Computed values

| Crystal | Symmetry | System | experimental value | Functional | Remark | Result |
|---|---|---|---|---|---|---|
| SnSrO3 | #127 | -0.8% (001) biaxial strain | - | rigid-ion Morse (force field) | - | strain-induced change in total energy 1.456 meV per atom; ⟨σ_∥⟩ (tension positive) -2.252 GPa |
| HfZr2TaSi4 | Pmmm | - | - | GGA-PBEsol | - | unit cell dimension a 3.791 Å; b 4.689 Å; cell length c 7.594 Å; ρ_calc 8.050 g/cc; ⟨d_NN⟩ 2.668 Å |
| Ta2O5 | #25 | +2.4% (001) biaxial strain | - | PW91 | - | electron effective mass m* 0.54 m0 |
| CuLaOS | #129 | - | - | GGA-PBEsol | - | static relative permittivity 21.1 |
| VYO3 | #74 | - | - | GGA-PBE | doubtful: it includes the strain energy of another functional's geometry | heat of formation -3.05 eV/atom |
| In8As5Sb3 | Pmm2 | Pmm2 order with 54% unlike pairs | - | GGA-PBE | - | volume 32.2 Å3/atom |
| Sb3GaP4 | #8 | in the unit cell of In3GaP4 | - | GGA-PBEsol | - | density of states within about 0.2 eV of the Fermi energy 0.411 states/eV per atom |
| Cu2LiNaSe2 | #99 | - | - | WC | - | calculated bandgap energy 0.37 eV |
| Sn4CoMn | #97 | - | - | GGA-PBE | not the ground state | volume 19.5 Å3/atom |
| MoTa2N3 | #174 | - | - | vdW-DF2 | - | density of states within about 0.2 eV of the Fermi energy 0.484 states/eV per atom |
| FeMo2B2 | #127 | - | - | GGA-PBEsol | - | density of states within about 0.2 eV of the Fermi energy 0.538 states/eV per atom; spin polarisation in the vicinity of the Fermi level -33.45 %; maximum local spin moment 1.587 μ_B |
| ordered ZnSe0.5Te0.5 | #115 | -0.5% (100) biaxial strain | - | RPBE | - | volume 27.2 Å3/atom |
| ordered Ge0.25Si0.75 | #160 | +1.5% (0001) biaxial strain | - | GW (G0W0@PBE) | - | calculated smallest direct gap 1.270 eV |
| CaBGeO | #129 | - | - | GGA-PBEsol | - | heat of formation -1.11 eV/atom |
| Cr2CoGa | Fm-3m | - | - | RPBE | - | volume 13.2 Å3/atom |
| AsVSe4 | #187 | - | - | LDA | doubtful | total DOS at the Fermi energy 0.485 states/eV per atom |
| Ti4CN3 | #47 | pressure: 12 GPa | - | GGA-PBE | - | density of states within about 0.4 eV of the Fermi energy 0.345 states/eV per atom |
| Co4TiNb | #216 | - | - | GGA-PBE | - | total magnetic moment per atom 0.12 μ_B/atom |
| ReWS4 | #187 | pressure: 1.5 GPa | - | rev-vdW-DF2 | - | volume 17.2 Å3/atom |
| CdPt2Sr2 | #71 | - | - | GGA-PBEsol | - | density of states within about 0.2 eV of the Fermi energy 0.441 states/eV per atom |
| WC-type NbN | #187 | - | NbN (hexagonal): formation enthalpy = -56.8 kcal/mol | AM05 | - | heat of formation -1.46 eV/atom |
| ZrLi4S3O | #36 | uniaxial strain ε = +0.8% along [100] | - | PET-MAD-S 1.6 (machine-learned potential) | - | strain-induced change in total energy 0.178 meV per atom; uniaxial stress (tension positive) 0.417 GPa |
| wolframite-type WFeO4 | - | uniaxial strain ε = -0.8% along [001] | unstrained WFeO4 (P2/c): volume = 11.26 Å³/atom (diffraction) | PET-OMat-S (machine-learned potential) | - | volume 11.8 Å3/atom |
| Ga3PSb2 | #156 | pressure: 4.5 GPa | - | PBE+rVV10L | - | volume 24.6 Å3/atom |
| B2 LiAu | - | - | - | optB86b-vdW | without LO-TO splitting | highest-frequency Γ mode without LO–TO splitting 340 cm-1 |
| Zr3GeO8 | #71 | uniaxial strain ε = -2% along [010] | - | WC | - | calculated smallest direct gap 1.999 eV |
| Ni3PdCo3Fe | #115 | uniaxial strain ε = -1.2% along [001] | - | SevenNet-0 (machine-learned potential) | - | volume 11.4 Å3/atom |
| BiPbLi2Ca4 | #166 | - | - | PET-OMAD-S (machine-learned potential) | - | volume 27.8 Å3/atom |
| Y2HfTiO7 | Cm | -3% biaxial strain in the (010) plane | - | GW (G0W0@PBE) | - | calculated bandgap energy 5.97 eV |
| Ga2Y | #191 | uniaxial strain ε = -3% along [0001] | unstrained Ga2Y (P6/mmm): volume = 21.05 Å³/atom (diffraction) | MACE-MPA-0 (machine-learned potential) | - | volume 20.8 Å3/atom |
| h-ScN | P63/mmc | - | ScN (Fm-3m): electronic permittivity = 8.3 (film, spectroscopic ellipsometry), refractive index = 2.46 | LDA | doubtful | one-third of the trace of the high-frequency dielectric tensor 8.486; directionally averaged long-wavelength refractive index 2.913 |
| Co9WTa2 | #160 | uniaxial strain ε = +0.75% along [0001] | - | WC | - | density of states within about 0.4 eV of the Fermi energy 0.959 states/eV per atom |